{"formula": "Ta₆PdPt", "sg": "Pm-3, no. 200", "xc": "DFT-PBEsol", "volume per atom [Å³ per atom]": 17}
{"formula": "orthorhombic Sr₂Ge", "sg": "Pnma, no. 62", "xc": "DFT-PBEsol", "volume per atom [Å³ per atom]": 33, "experiment": "volume = 33.67 Å³/atom (diffraction)"}
{"formula": "PdCr2Te4", "sg": "C2/m", "xc": "PET-OMat-S (machine-learned potential)", "remark": "not the ground state", "volume per atom [Å³ per atom]": 24}
{"formula": "NbAs₂", "sg": "C2/m, no. 12", "case": "starting from the C2 structure", "xc": "MACE-MPA-0 (machine-learned potential)", "volume per atom [Å³ per atom]": 18, "experiment": "volume = 18.01 Å³/atom (295 K, diffraction)"}
{"formula": "bixbyite Ga₂O₃", "xc": "DFT-PBEsol", "volume per atom [Å³ per atom]": 10, "experiment": "Ga2O3 (C2/m): volume = 10.44 Å³/atom (273 K, diffraction)"}
{"formula": "Cu₃P", "sg": "Pm-3m, no. 221", "xc": "revTPSS", "volume per atom [Å³ per atom]": 20, "experiment": "Cu3P (P63cm): volume = 12.61 Å³/atom (diffraction)"}
{"formula": "pyrite-type PtO₂", "case": "+2.4% (111) biaxial strain", "xc": "mBEEF", "volume per atom [Å³ per atom]": 10}
{"formula": "CeNiAlSn₃", "sg": "Cmcm, no. 63", "xc": "DFT-HSE06", "volume per atom [Å³ per atom]": 22}
{"formula": "CuGaTe2", "sg": "P-4m2", "xc": "MACE-MPA-0 (machine-learned potential)", "volume per atom [Å³ per atom]": 28}
{"formula": "Ta3WC3", "sg": "R3m", "xc": "DFT-r2SCAN", "volume per atom [Å³ per atom]": 12}
{"formula": "Ca₂In₃Cu₂", "sg": "C2/m, no. 12", "xc": "DFT-r2SCAN", "volume per atom [Å³ per atom]": 23}
{"formula": "In7AsSb6", "sg": "I-4m2", "xc": "DFT-HSE06", "volume per atom [Å³ per atom]": 34}